Calculated properties

Compound, Symmetry, System, Theory, Result, measured
CrVO4-type gallium phosphate, -, -, DFT (r2SCAN), net magnetic moment μ 0.00 μB per atom, -
AgCoCuF₆, "Pc, #7", -, r2SCAN+U, volume per atom 12.9 Å3/atom, -
CrLi₂O₄Si, "P4̄2c, #112", "double counting: following, kelvin: 600", "PBEsol+DMFT at 600 K, paramagnetic", paramagnetic DMFT band gap 1.6 eV; maximum single-axis long-lived local moment of the paramagnetic phase from DMFT 3.8 Bohr magnetons; largest unscreened (instantaneous) local moment along one axis within DMFT 3.87 Bohr magnetons, -
Co₅Hf, "P6/mmm, #191", -, DFT (PBE), maximum local moment m_max 1.54 Bohr magnetons; net magnetization 0.99 T; spin polarization ratio at the Fermi energy (absolute value) 74 %; energy of the lowest non-ferromagnetic order relative to the ferromagnetic state 58 meV per magnetic atom, -
Cs3Pd2O4, Cmcm, -, r2SCAN+rVV10, ρ 5.94 g/cc; decomposition energy (negative if stable) -115 meV per atom; cohesive energy (E_coh) 3.70 eV per atom; total density of states (TDOS) at E_F 0.38 per eV per atom, -
CsAlCl₄ (cesium tetrachloroaluminate), "Pnma, #62", -, r2SCAN+rVV10, ρ 2.69 g/cc; decomposition energy (negative if stable) -51 meV per atom; cohesive energy (E_coh) 3.77 eV per atom, -
O₈PbTe₂U, "P2₁/c, #14", -, r2SCAN+rVV10, volume per atom 15.4 Å3/atom, volume 15.80 Å³/atom (diffraction)
H₄K₂Mg, "I4/mmm, #139", -, DFT (r2SCAN), ρ 1.63 g/cc; decomposition energy (negative if stable) -6 meV per atom; cohesive energy (E_coh) 2.17 eV per atom, -
Hf₉S, "P6̄m2, #187", -, r2SCAN+rVV10, net magnetic moment μ 0.00 μB per atom, -
BGaNa₂O₄, "I4̄, #82", -, DFT (r2SCAN), ρ 3.74 g/cc; decomposition energy (negative if stable) 48 meV per atom; cohesive energy (E_coh) 5.02 eV per atom, -
Be4In3Al5S16, P1, -, a fit to the RPA's screening (on r2SCAN's bands), reciprocal screening length 1.24 Å⁻¹, -
Be₂C₂Cr, "P6₃/mmc, #194", -, DFT (r2SCAN), net magnetic moment μ 0.00 μB per atom, -
NiFeO(AsO4), C2/c, -, r2SCAN+U, ρ 4.77 g/cc; decomposition energy (negative if stable) 14 meV per atom, -
Ir₈TmW, "P4/m, #83", -, DFT (r2SCAN), formation energy -0.27 eV per atom, -
CrF₈Lu₂, "Cmmm, #65", -, r2SCAN+U, formation energy -3.85 eV per atom, -
AlB₂C₂Sc₂Si, "P3m1, #156", -, DFT (r2SCAN), net magnetic moment μ 0.00 μB per atom, -